| Compound | Symmetry | System | measured | Theory | Remark | Result |
|---|---|---|---|---|---|---|
| PbGeSSe | Pmc2_1 | -1% biaxial strain in the (010) plane | - | LAK | doubtful: it relaxed to a cell whose proportions differ from the given one's by over 8% | electron effective mass 0.36 m_e |
| L12 AuPd3 | Pm-3m | - | - | MACE-MPA-0 (machine-learned potential) | - | atomic volume 16 A^3/atom |
| La5AgPb3 | P6_3/mcm | +1.6% biaxial strain in the (10-10) plane | unstrained La5AgPb3 (P63/mcm): a = 9.773, c = 6.89 Å (powder X-ray diffraction) | r2SCAN meta-GGA | - | c 7.116 Å; ρ_calc 7.906 g/cm³; mean nearest-neighbor separation 3.305 Å; shortest bond length from La to its first coordination sphere 3.177 Å; maximum distance from La to its first-shell neighbors 3.729 Å; strain perpendicular to the (10-10) plane -1.311 % |
| CuMnV2O6 | R3 | - | - | PBE+U | - | enthalpy of formation -2.1 eV atom⁻¹ |